{"compound": "CsCl-type CsBr", "space_group": "Pm-3m", "method": "r2SCAN meta-GGA", "electronic permittivity": 2.86, "experiment": "electronic permittivity = 2.8"}
{"compound": "BiPdLa", "space_group": "#216", "method": "PBE0", "bulk modulus [GPa]": 77}